At the WC level, a (110)-oriented Au2HoIn surface [Fm-3m, cubic] (slab thickness = 4.9 Å) (remark: doubtful: the run may have ended in a false, metastable or unconverged electronic or spin state) shows a DOS within ~0.2 eV of EF of 4.766 states/eV per atom, a degree of spin polarisation around EF of -92.38 % and a max. atomic spin moment ms of 3.452 μB. At the MS-PBEl level, BaInRh2 [R-3m, rhombohedral] (remark: doubtful: it includes the strain energy of another functional's geometry) shows a ΔEf of -0.30 eV/atom. According to PBEsol, Y substituting for Sr in Ag2Si2Sr [I4/mmm, tetragonal] (sublattice concentration 1/5) has a DOS within ~0.4 eV of EF of 0.296 states/eV per atom. At the r²SCAN+SOC level, a neutral vacant vanadium site in Ga3VZn3 [R-3m, rhombohedral] (supercell size: 28 atoms) shows a DOS within ~0.4 eV of EF of 0.349 states/eV per atom. At the SCAN+rVV10 level, Br substituting for S in epsilon-indium sulphide (sublattice concentration 1/18) (remark: doubtful: it includes the strain energy of another functional's geometry) shows a substitution energy E_sub of 0.41 eV. At the PBEsol level, Al4PtSi [R-3m, rhombohedral] shows a DOS within ~0.4 eV of EF of 0.332 states/eV per atom. According to HSE06, a (100)-oriented AuPd5 surface [C2/m, monoclinic] (slab thickness = 9.0 Å) has a DOS within ~0.2 eV of EF of 1.135 states/eV per atom. At the PBEsol level, a (11-20)-oriented ordered Mg0.2Cd0.2Zn0.6Te surface [R3m, rhombohedral] (slab thickness = 8.8 Å) shows an ionization energy of 5.35 eV. According to LDA, a (11-20)-oriented Ge3SeTe2 surface [P3m1, trigonal] (slab thickness = 10.2 Å) (remark: doubtful: it includes the strain energy of another functional's geometry) has an E_surf of 0.49 J/m². As measured, undoped HgS (P3221) has a band gap of 2.0 eV. At the DSH level, vanadium substituting for Hg in cinnabar (mercuric sulfide) [P3221, trigonal] (sublattice concentration 1/12) (remark: doubtful) shows a computed max. energy gap near EF of 2.046 eV. According to LDA, Al substituting for Sn in Cs2S4Sn2Sr [C2/m, monoclinic] (sublattice concentration 1/6) (remark: doubtful: it includes the strain energy of another functional's geometry) has a substitution energy E_sub of -0.64 eV. According to r²SCAN, Co3PtAl4 [Im-3m] has a ρ of 8.114 g cm⁻³, an average distance from each atom to its closest neighbor of 2.517 Å, a cell parameter a of 5.813 Å, an avg. distance from Co to its 8 NNs of 2.517 Å and an avg. distance from Pt to its 8 NNs of 2.517 Å. At the r²SCAN level, Co6Ge5Mn6W [Cm, monoclinic] (two dopants in close proximity) (remark: doubtful: it includes the strain energy of another functional's geometry) shows a pair interaction energy E_int (negative values indicate attraction) of -0.755 eV. According to HSE06, the (110) surface of Y3ScIn4 [P4/mmm] (7.7 Å film) (remark: doubtful: it includes the strain energy of another functional's geometry) has an E_surf of 0.95 J/m². At the PBEsol level, InPt2Sc2 [P4/mbm, tetragonal] shows an elastic stiffness coefficient c44 of 51.84 GPa, a VRH Poisson's ratio of 0.345, a polycrystalline P-wave velocity of 4.195 km/s, a polycrystalline transverse sound velocity of 2.043 km/s and a Debye temperature ΘD from the average sound velocity of 257.9 K. According to PBEsol, BaCaZn [P21/m, monoclinic] has a V/N of 36.3 Å³ per atom. At the r²SCAN+rVV10 level, Bi substituting for Te in HfMoS2Te2 [P-6m2] (12.5% Bi) shows a DOS within ~0.4 eV of EF of 0.442 states/eV per atom. At the SG4 level, Ni5V3 [Pbam, orthorhombic] shows a DOS within ~0.4 eV of EF of 1.062 states/eV per atom. According to r²SCAN, Ge3MoSi3W2 [Amm2, orthorhombic] has an avg. distance from Mo to its 10 NNs of 2.661 Å. According to MACE-MPA-0 (machine-learned potential), Ge substituting for Sb (site 1 of 3) in BiS6Sb3 [P21/m, monoclinic] (sublattice concentration 1/12) has a substitution energy E_sub of 0.13 eV. At the HSE06 level, a (100)-oriented AuSe4Y5 surface [I4/m, tetragonal] (slab thickness = 9.0 Å) shows a computed band gap Eg of 0.00 eV. At the HSE06 level, a film with its surfaces parallel to the (110) planes of Pd2TaZn (around 8 angstroms thick, outermost palladium swapped out for rhodium) shows a computed band gap Eg of 0.00 eV. According to r²SCAN, Bi substituting for Cd (site 2 of 3) in Cd5O6Zn [C2/m, monoclinic] (20% Bi substitution) has a cell parameter a of 5.833 Å, a unit cell dimension b of 10.15 Å, a unit-cell parameter c of 5.764 Å, an average bond length at the dopant site (6 nearest neighbors) of 2.444 Å and a relative change in mean atomic volume of 7.621 %. According to PBEsol, the (100) facet of tricopper germanide (Cu3Ge) [I4/mmm, tetragonal] (slab thickness = 7.3 Å) has an E_surf of 1.42 J/m². At the SCAN level, ordered Si0.25Ge0.75C [Cm, monoclinic] (remark: doubtful: it includes the strain energy of another functional's geometry) shows an excess enthalpy over a mechanical mixture of P63mc SiC and P63mc GeC of 11.19 meV/atom. At the r²SCAN level, the (101) surface of Zr4GaSi [P4/mcc] (4.1 Å film) shows a vacuum work function of 3.60 eV. At the MACE-MPA-0 (machine-learned potential) level, Co3GaOs [Cm, monoclinic] shows a G_VRH of 84.69 GPa, a Hill Young's modulus EH of 219.9 GPa, a Γ-point frequency of the computational cell's topmost phonon branch of 186.8 1/cm, an excess enthalpy over a mechanical mixture of I4/m Os4Ga and I4/m Co4Ga of 36.30 meV/atom, a VRH Poisson's ratio of 0.298 and a polycrystalline P-wave velocity of 4.944 km/s. At the r²SCAN level, Ge substituting for In in ordered In0.25Ga0.25Al0.5Sb [P-42m, tetragonal] (sublattice concentration 1/6) shows a substitution energy E_sub of 0.56 eV. According to HSE12, the (101) surface of Zr4PtSi [P4/mcc] (8.3 Å film) (remark: doubtful: it includes the strain energy of another functional's geometry) has an E_surf of 1.95 J/m². According to r²SCAN-L, LaRhNiAl2 [Cmme] has a DOS within ~0.4 eV of EF of 0.642 states/eV per atom. According to HSE06, a (100)-oriented Ca2GaPd2 surface [C2/c, monoclinic] (slab thickness = 14.3 Å) (remark: doubtful: it includes the strain energy of another functional's geometry) has an E_surf of 0.90 J/m². At the PBEsol level, a (11-20)-oriented F6InZn surface [R-3, rhombohedral] (slab thickness = 7.9 Å) shows an E_surf of 0.47 J/m².